DFT results

According to rev-vdW-DF2, K2TaNbO6 in No. 44 (+1% (010) biaxial strain) has a calculated smallest direct gap of 2.264 eV.
At the HSE06 level, LuYO4 in Cm shows a calculated smallest direct gap of 5.972 eV.
According to HSE06+D3(BJ), SiSSe in Cmmm has a calculated smallest direct gap of 3.067 eV.
At the LDA level, Bi2O2Se in I4/mmm (+2% biaxial strain in the (100) plane) (remark: doubtful: the gap is so narrow that the bands may be crossed or inverted) shows a calculated smallest direct gap of 1.119 eV.
According to HSE06, MgHgS2 in R-3m (+0.5% biaxial strain in the (0001) plane) has a calculated smallest direct gap of 3.084 eV.
According to SCAN0, Al4P3As in No. 38 (-1.5% (010) biaxial strain) has a calculated smallest direct gap of 2.819 eV.
According to N12-SX, ZnSe (at 2 GPa) has a calculated smallest direct gap of 2.614 eV. As measured, ZnSe (zincblende, F-43m) at ambient pressure has a band gap of 2.67 eV.
At the DD-PBE0 level, Ag2InAlSeS3 in No. 1 shows a calculated smallest direct gap of 2.129 eV.
At the PBEsol level, chalcopyrite MgSiAs2 in I-42d shows a calculated smallest direct gap of 1.063 eV. In experiments on it, the band gap is 1.83 eV.
According to B3LYP, anatase-type TaNO (-1.5% (001) biaxial strain) has a calculated smallest direct gap of 3.080 eV. As measured, unstrained TaNO (C2/m) has a smallest direct gap of 2.59 eV (powder, optical).
At the evGW0@PBEsol level, Sr2H4SeS3 in Cm (-2% uniaxial strain along [001]) shows a calculated smallest direct gap of 5.442 eV.
According to HSE06, Fr2AgGaF6 in No. 225 (+0.75% (111) biaxial strain) has a calculated smallest direct gap of 4.844 eV, an energy relative to the unstrained cell of 0.423 meV/atom and a mean in-plane stress, positive in tension of 0.492 GPa.
According to HSE06, Zn3N2 in No. 12 (remark: doubtful) has a calculated smallest direct gap of 0.705 eV. As measured, Zn3N2 (Ia-3) has an optical gap of 1.28 eV (film, optical transmission).
According to DD-RSH-CAM, BaTeF6 in No. 12 (in the unit cell of SrTeF6) (remark: doubtful: a control may not isolate what it is meant to, or may not be quite as described) has a calculated smallest direct gap of 8.333 eV.
According to rMS-RPBEl, Ag2InBS4 in No. 82 (+3% (001) biaxial strain) has a calculated smallest direct gap of 1.473 eV.
According to HSE06, Al5As2Sb3 in No. 119 has a calculated smallest direct gap of 1.714 eV.